Computed values

crystal  space group  case  measured  method  remark  result
Cs2PtH4  P42/mnm  (100) surface, 15.2 Å film  -  vdW-DF3-opt1  -  ionization potential 4.41 eV
Ag5CuSn2  Fmm2  Au dopant on an Ag site (site 2 of 5), on 1 of 20 sublattice sites  -  DFT (PBEsol)  -  density of states within about 0.4 eV of the Fermi level 0.270 states/eV per atom
2H-WTe2  P63/mmc  2D form, layer number N = 1  WTe2 (1T' monolayer, Pmn21): band gap 0.06 eV (monolayer, film, ARPES)  LDA (VWN)  -  theoretical band gap 1.06 eV
ZrTi4Mn  C2/m  -  -  DFT-LDA  doubtful: it includes the strain energy of another functional's geometry  energy of formation -0.06 eV per atom
La2Ir4CuGa3  P-4m2  neutral Ir monovacancy (site 2 of 3), supercell size: 30 atoms, reference: pure elements  -  vdW-DF  doubtful: it includes the strain energy of another functional's geometry  defect formation energy 0.85 eV
cubic perovskite BaNbO3  -  W dopant on a Nb site, on 1 of 7 sublattice sites  -  BEEF-vdW  -  density of states within about 0.4 eV of the Fermi level 0.274 states/eV per atom
MgBeCd2Te4  Cm  (010) face, t_film = 6.6 Å  -  DFT (PBEsol)  -  surface energy 0.31 J/m²
CuZn2GaSe4  R3m  neutral Cu monovacancy, supercell size: 32 atoms, reference: pure elements  -  HSE06 hybrid DFT  doubtful: it includes the strain energy of another functional's geometry  defect formation energy 0.87 eV
SrFeO6I  P312  Te substituting for I, 1 in 6  -  r2SCAN meta-GGA  not the ground state  theoretical widest gap near the Fermi level 0.828 eV; theoretical gap between filled and empty levels 0.000 eV
LaAg2Al2  I4/mmm  (100) face, t_film = 4.5 Å  -  r²SCAN+D4  -  work function 3.86 eV
BaTiO3  C2/m  neutral H interstitial defect, 30-site supercell  BaTiO3 (P4mm): band gap 3.3 eV (n-type)  DFT (PBEsol)  -  theoretical widest gap near the Fermi level 3.465 eV; theoretical gap between filled and empty levels 0.238 eV
FeB2  P63/mmc  -  -  optPBE-vdW  -  density of states within about 0.2 eV of the Fermi level 0.463 states/eV per atom
Ba2As  Fm-3m  -  -  r2SCAN meta-GGA  -  lattice constant a 7.849 Å; density 4.803 g/cm³; mean distance to the nearest neighbour 3.399 Å; shortest distance between two atoms 3.399 Å
CdHg2SeTe2  I-4m2  Al dopant on a Cd site, on 1 of 5 sublattice sites  -  DFT (PBEsol)  doubtful  substitution energy 0.12 eV
Co5Se8  F-43m  -  -  r²SCAN+rVV10  -  density of states within about 0.4 eV of the Fermi level 0.556 states/eV per atom
CaGaBSnO6  R3  -  -  DFT (PBEsol)  -  mean electronic relative permittivity 3.694; long-wavelength refractive index (mean over directions) 1.922; birefringence (extraordinary less ordinary index) -0.170
MoIr3  P63/mmc  -  -  HSEsol  -  density of states within about 0.4 eV of the Fermi level 0.492 states/eV per atom
Y2NBi  -  (100) film, about 11 Å thick (on the ordered crystal's own axes), with La for the outermost Y  -  DFT (PBEsol)  -  mean distance to the nearest neighbour 2.465 Å; height between the outermost atoms 9.539 Å; distance from a replaced site to the nearest atom of the rest of the film 2.442 Å
Y6Ru5Ag  Immm  (001) face, t_film = 21.5 Å  -  HSE06 hybrid DFT  -  density of states within about 0.2 eV of the Fermi level 0.440 states/eV per atom
RhCo2  P4/nmm  (100) surface, 3.9 Å film  -  AM05  doubtful: it includes the strain energy of another functional's geometry  surface energy 2.96 J/m²
Zr2VN2  C2/m  (110) face, t_film = 8.2 Å  -  HSE06 hybrid DFT  doubtful: it includes the strain energy of another functional's geometry  surface energy 2.72 J/m²
BaAgSn  P4/nmm  (100) face, t_film = 7.3 Å  -  PBEsol+SOC  doubtful  density of states within about 0.2 eV of the Fermi level 0.812 states/eV per atom
Cr2TiO4  Fddd  neutral O self-interstitial, 28-site supercell  -  r²SCAN+rVV10  doubtful: it relaxed to a cell whose proportions differ from the given one's by over 8%  theoretical widest gap near the Fermi level 0.540 eV; theoretical gap between filled and empty levels 0.540 eV
FeSi-type RuSi  -  Cd dopant on a Si site, on 1 of 16 sublattice sites  -  LAK  doubtful: it includes the strain energy of another functional's geometry  substitution energy 3.23 eV
CrPdAs  Pnma  (010) face, t_film = 7.5 Å  -  HSE06 hybrid DFT  -  net moment 1.15 μB per atom
Y2ZnAl  Fm-3m  (110) face, t_film = 12.6 Å  -  mBEEF  -  density of states within about 0.2 eV of the Fermi level 0.894 states/eV per atom
AgSn4Se5  I4/m  (110) face, t_film = 19.6 Å  -  PBEsol+D3  -  density of states within about 0.2 eV of the Fermi level 0.345 states/eV per atom
Li2ThBr6  P-31m  sheet, 2 layers  -  r²SCAN+D3(BJ)  -  ionization potential 7.83 eV
Ba2VO4  I4/mmm  -  -  SevenNet-l3i5 (machine-learned potential)  -  elastic constant C44 32.69 GPa; Poisson's ratio (Hill average) 0.282; longitudinal speed of sound in a polycrystal 4.718 km/s; transverse speed of sound in a polycrystal 2.598 km/s; elastic Debye temperature 343.0 K
CsSrBr3  R3c  (11-20) face, t_film = 8.4 Å  -  HSEsol  -  theoretical band gap 5.33 eV
Al2PAs  P1  neutral H interstitial defect, 32-site supercell  -  r2SCAN meta-GGA  doubtful: the moment doesn't fit the electron count, so bands are partly filled on this k-mesh  net spin moment of the cell 0.785 μB; largest spin moment on one atom 0.179 μB
MgC2  P42/mnm  Ti substituting for Mg, 1 in 16  -  PBEsol+DMFT  -  largest lasting moment of a d shell in the paramagnet 1.599 μB; largest instantaneous moment of a d shell 1.943 μB